DFT results

- BeK2Rb2As2 [R-3m, no. 166]: HSE formation enthalpy -0.5 eV per atom
- AuCuNi8 [C2/m, no. 12]: PET-OMat-S (machine-learned potential) formation enthalpy 0.1 eV per atom
- TlPdGd [P-62m, no. 189]: GGA-PBEsol a 7.706 Å, c lattice constant 3.844 Å, density 11.80 g/cc, average nearest-neighbour interatomic distance 2.892 Å, shortest nearest-neighbor distance 2.798 Å; vs measured: a = 7.766, c = 3.807 Å (diffraction)
- MoSTe [Imm2, no. 44], freestanding sheet, 1 monolayer: HSE06+BSE electron–hole binding energy of the lowest direct excitonic state 0.456 eV, lowest dipole-allowed exciton energy 1.230 eV